DFT results

- rhombohedral Rb4PtAs2 in R-3m, at 1.5 GPa: PET-OMat-S (machine-learned potential) volume 38 Å3/atom
- tetragonal Pt5Pd2Zn in I4/mmm, -2.4% biaxial strain in the (100) plane: DFT-PBEsol volume 14 Å3/atom
- ZrVMo2N4 in P2/m, P2/m order with 44% unlike pairs: DFT (r2SCAN) volume 10 Å3/atom
- monoclinic Ti10TaNb in C2/m, +2.4% biaxial strain in the (001) plane: hybrid DFT (HSE06) volume 18 Å3/atom
- Co3AuN in P-4m2: SevenNet-0 (machine-learned potential) (remark: not the ground state) volume 11 Å3/atom
- trigonal Sc2H2FBr3 in P3m1: rev-vdW-DF2 volume 17 Å3/atom
- cubic Ti7FeN2 in Fm-3m: AM05 (remark: not the ground state) volume 14 Å3/atom
- orthorhombic CaPdSn2 in Cmcm, at 2 GPa: PET-OMat-S (machine-learned potential) volume 23 Å3/atom
- BaCaCuZn4Ge3 in P-4m2: hybrid DFT (HSE06) volume 20 Å3/atom
- orthorhombic NiZn2O4 in Imma, -0.75% biaxial strain in the (010) plane: DFT (r2SCAN) volume 10 Å3/atom
- UAl3 in Pm-3m, +1.5% uniaxial strain along [001]: DFT-PBEsol (remark: not the ground state) volume 19 Å3/atom [lab value: unstrained UAl3 (Pm-3m): volume = 19.23 Å³/atom (diffraction)]
- orthorhombic Co5Ni3Cu2 in Amm2: DFT-PBEsol volume 11 Å3/atom
- ZrMo2O8 in P-3m1, -1% uniaxial strain along [1-100]: HSE06+D3 volume 16 Å3/atom [lab value: unstrained ZrMo2O8 (C2/c): volume = 13.00 Å³/atom (diffraction)]
- C2H3AgClN in P21/m: r2SCAN+D3(BJ) volume 13 Å3/atom
- cubic InSnBi in P-43m: DFT (r2SCAN) volume 32 Å3/atom
- monoclinic Sn2GeZnS4 in Pm: r2SCAN+rVV10 volume 23 Å3/atom
- orthorhombic HfZr3Ti4Ge4 in Amm2: PET-OMat-S (machine-learned potential) volume 18 Å3/atom
- GdMnSi in P4/nmm, -1% biaxial strain in the (100) plane: PET-OMat-S (machine-learned potential) volume 18 Å3/atom
- MgSnSb2O8 in C2/m: r2SCAN-L volume 13 Å3/atom
- Mo2Zn2C in P63/mmc: PET-OMAD-S (machine-learned potential) volume 14 Å3/atom
- rhombohedral CsBrI6 in R-3m: DFT (r2SCAN) volume 50 Å3/atom
- Pb2Sn2SeS3 in Cmmm, +1% uniaxial strain along [001]: DFT-PBEsol volume 25 Å3/atom
- triclinic sulfur (S) in P-1, at 1.5 GPa: rev-vdW-DF2 volume 23 Å3/atom [lab value: S (Fddd) at ambient pressure: volume = 26.15 Å³/atom (293 K, diffraction)]
- monoclinic Pd3Au2Ga2 in C2/m, -3% uniaxial strain along [001]: PET-OMAD-S (machine-learned potential) (remark: doubtful: the cells may differ in a second way, such as a distortion that only some of them made, so their differences needn't come from the stated change) volume 15 Å3/atom